DFT results

At the DFT (PBEsol) level, MgCdZr2Ni4In2 [Amm2] shows a volume of 16.5 Å³ per atom.
At the DFT (LDA) level, O6 Sn1 Sr2 Zr1 [Fm$\bar{3}$m, #225] shows a volume of 13.4 Å³ per atom.
At the DFT (PBEsol) level, Cr1 Ge6 La2 Nb1 [P$\bar{3}$m1, #164] shows a volume of 19.1 Å³ per atom.
At the PET-OMat-S (machine-learned potential) level, Cd1 Pb1 Se1 Sn1 Te2 [Cm, #8] shows a volume of 31.2 Å³ per atom.
At the DFT (r2SCAN) level, Ba1 Ca1 O6 Ti2 [P4/mmm, #123] shows a volume of 12.1 Å³ per atom.
At the DFT (PBEsol) level, Al3 Ga3 La2 Pd3 Pt1 [P3m1, #156] shows a volume of 18.1 Å³ per atom.
At the PBE+D3(BJ) level, F4 Ti1 [I4/mmm, #139] shows a volume of 12.7 Å³ per atom.
According to PET-OMat-S (machine-learned potential), Cl1 Cs2 I5 Pb1 Sn1 [Pmmm, #47] has a volume of 49.2 Å³ per atom.
At the PET-OMAD-S+D3(BJ) (machine-learned potential) level, ordered AlSe$_{0.5}$S$_{0.5}$ [P6$_{3}$mc, #186] shows a volume of 21.9 Å³ per atom.
According to DFT (PBEsol), Ga1 Sb1 has a volume of 28.5 Å³ per atom.
According to PET-OMAD-S+D3(BJ) (machine-learned potential), ordered ZnTe$_{0.75}$Se$_{0.25}$ [P$\bar{4}$3m, #215] has a volume of 25.6 Å³ per atom.
At the DFT (PBE) level, hcp Pb [P6$_{3}$/mmc, #194] shows a volume of 31.7 Å³ per atom. In experiments on Pb (P63/mmc), the volume is 29.31 Å³/atom (diffraction).
At the MEAM (force field) level, Cu3Au-type MnNi$_{3}$ shows a volume of 11.3 Å³ per atom. Experimentally, MnNi3 (Pm-3m) has a volume of 11.60 Å³/atom (diffraction).
According to DFT (r2SCAN), Ta1 Te4 [P4/mcc, #124] has a volume of 30.1 Å³ per atom. Experiment gives Ta1 Te4 (P4cc) a volume of 28.89 Å³/atom (diffraction).
According to PET-OMAD-S (machine-learned potential), Ga1 In2 Sb3 [P3m1, #156] has a volume of 32.6 Å³ per atom.
According to DFT (PBEsol), Ge2 Mg3 N8 Si2 Zn1 [P1, #1] has a volume of 11.1 Å³ per atom.
According to MACE-MPA-0 (machine-learned potential), Al1 In1 Li2 Te4 [I$\bar{4}$, #82] has a volume of 32.0 Å³ per atom.
At the SevenNet-0 (machine-learned potential) level, Hf1 O6 Pb2 Zr1 [I4/m, #87] shows a volume of 14.4 Å³ per atom.
At the MACE-MPA-0 (machine-learned potential) level, MgHfO3 [R-3] shows a volume of 11.8 Å³ per atom.
At the DFT (PBEsol) level, ordered InSb$_{0.75}$P$_{0.25}$ [P$\bar{4}$3m, #215] shows a volume of 32.2 Å³ per atom.
According to DFT (r2SCAN), Ta2O5 [Pmmn] has a volume of 13.8 Å³ per atom. When Ta2O5 (Pmmm) is measured, the volume is 12.73 Å³/atom (diffraction).
According to PET-MAD-S 1.6+D3(BJ) (machine-learned potential), ordered MoS$_{1.5}$Se$_{0.5}$ [P2$_{1}$/m, #11] has a volume of 18.6 Å³ per atom.
At the DFT (PBE) level, C1 N2 Ta2 V1 [Amm2, #38] shows a volume of 11.2 Å³ per atom.
At the SCAN level, rock salt PbSe shows a volume of 29.1 Å³ per atom. In the lab, PbSe (Fm-3m) shows a volume of 28.67 Å³/atom (298 K, diffraction).
According to DFT (PBE), Ba4 Cd1 Hg1 Sn2 [R$\bar{3}$m, #166] has a volume of 38.2 Å³ per atom.
At the DFT (PBEsol) level, As1 Cd1 P1 Sn1 [I2$_{1}$2$_{1}$2$_{1}$, #24] shows a volume of 26.5 Å³ per atom.
According to PBE+D3(BJ), As1 Br1 Ta1 [R3m, #160] has a volume of 21.6 Å³ per atom.
At the DFT (PBEsol) level, Li [Fm$\bar{3}$m, #225] shows a volume of 20.0 Å³ per atom. When it is measured, the volume is 21.35 Å³/atom (diffraction).
According to DFT (PBEsol), Co1 Fe1 Ni1 Pt1 [Cm, #8] has a volume of 11.9 Å³ per atom.
According to DFT (r2SCAN), ordered AlP$_{0.75}$As$_{0.25}$ [Cm, #8] has a volume of 21.1 Å³ per atom.
According to PBE+D3(BJ), SbGaSe2Te [C2/m] has a volume of 25.4 Å³ per atom.
According to DFT (PBEsol), Ge2 Ir1 Mn1 [P6/mmm, #191] has a volume of 15.8 Å³ per atom.